{"formula": "Bi₃Sc₄Se", "sg": "Cmmm", "xc": "r²SCAN+rVV10", "modulus of rigidity (G) [GPa]": 42, "modulus of elasticity in tension [GPa]": 105}
{"formula": "Nb₃P", "sg": "P4₂/n", "xc": "r2SCAN", "modulus of rigidity (G) [GPa]": 77, "modulus of elasticity in tension [GPa]": 206}
{"formula": "Rh₄SbSn", "sg": "Cmcm", "xc": "r2SCAN", "modulus of rigidity (G) [GPa]": 64, "modulus of elasticity in tension [GPa]": 173}
{"formula": "NbSbTi₂", "sg": "P4/mmm", "xc": "r2SCAN", "modulus of rigidity (G) [GPa]": 73, "modulus of elasticity in tension [GPa]": 185}
{"formula": "Bi₂S₂Se", "sg": "Pnma", "xc": "r²SCAN+rVV10", "modulus of rigidity (G) [GPa]": 12, "modulus of elasticity in tension [GPa]": 33}
{"formula": "AlFeNa₂O₁₂Si₄", "sg": "C2", "xc": "r²SCAN+U", "modulus of rigidity (G) [GPa]": 78, "modulus of elasticity in tension [GPa]": 195}
{"formula": "manganese aluminate spinel", "observed": "shear modulus = 88.7 GPa (single crystal, Brillouin scattering)", "xc": "r²SCAN+rVV10", "modulus of rigidity (G) [GPa]": 82, "modulus of elasticity in tension [GPa]": 217}
{"formula": "Zr23S32", "sg": "P1", "xc": "r2SCAN", "modulus of rigidity (G) [GPa]": 45, "modulus of elasticity in tension [GPa]": 115}
{"formula": "SbTi₂Zr", "sg": "Cmcm", "xc": "PBEsol", "modulus of rigidity (G) [GPa]": 46, "modulus of elasticity in tension [GPa]": 124}
{"formula": "C₂GaNb₄", "sg": "Cmcm", "xc": "r2SCAN", "modulus of rigidity (G) [GPa]": 108, "modulus of elasticity in tension [GPa]": 279}
{"formula": "ordered Sn₀.₂₅Si₀.₇₅", "sg": "Pm3̄m", "xc": "r2SCAN", "modulus of rigidity (G) [GPa]": 20, "modulus of elasticity in tension [GPa]": 55}
{"formula": "O₁₀Sn₃Ti₂", "sg": "Cmm2", "xc": "r2SCAN", "modulus of rigidity (G) [GPa]": 105, "modulus of elasticity in tension [GPa]": 271}
{"formula": "Sr7In3O2", "sg": "I4/mmm", "xc": "r2SCAN", "modulus of rigidity (G) [GPa]": 16, "modulus of elasticity in tension [GPa]": 43}
{"formula": "PbTmZr₂", "sg": "Cmcm", "xc": "r2SCAN", "modulus of rigidity (G) [GPa]": 46, "modulus of elasticity in tension [GPa]": 116}
{"formula": "CaCsO₃Tl", "sg": "C2/c", "xc": "r2SCAN", "modulus of rigidity (G) [GPa]": 20, "modulus of elasticity in tension [GPa]": 55}
{"formula": "BaCaFeN₂", "sg": "C2/m", "xc": "r2SCAN", "modulus of rigidity (G) [GPa]": 25, "modulus of elasticity in tension [GPa]": 66}
{"formula": "Co₄MnNb", "sg": "F4̄3m", "xc": "r2SCAN", "modulus of rigidity (G) [GPa]": 76, "modulus of elasticity in tension [GPa]": 200}
{"formula": "cadmium hypophosphite (Cd(H₂PO₂)₂)", "sg": "C2/c", "xc": "r²SCAN+D4", "modulus of rigidity (G) [GPa]": 9, "modulus of elasticity in tension [GPa]": 24}
{"formula": "Sc₃Se₂Te₂", "sg": "C2/m", "xc": "r²SCAN+rVV10", "modulus of rigidity (G) [GPa]": 37, "modulus of elasticity in tension [GPa]": 92}
{"formula": "BaCaPb", "sg": "Pnma", "xc": "r²SCAN+rVV10", "modulus of rigidity (G) [GPa]": 19, "modulus of elasticity in tension [GPa]": 47}
{"formula": "RhSbTe", "sg": "P213", "xc": "r2SCAN", "modulus of rigidity (G) [GPa]": 73, "modulus of elasticity in tension [GPa]": 180}
{"formula": "Ti3Fe5P4", "sg": "Pm", "xc": "r2SCAN", "modulus of rigidity (G) [GPa]": 108, "modulus of elasticity in tension [GPa]": 267}
{"formula": "thulium(III) telluride (Tm₂Te₃)", "sg": "Fddd", "xc": "r²SCAN+rVV10", "modulus of rigidity (G) [GPa]": 26, "modulus of elasticity in tension [GPa]": 64}
{"formula": "lanthanum monotelluride (LaTe)", "sg": "P6₃/mmc", "xc": "r²SCAN+rVV10", "modulus of rigidity (G) [GPa]": 26, "modulus of elasticity in tension [GPa]": 68}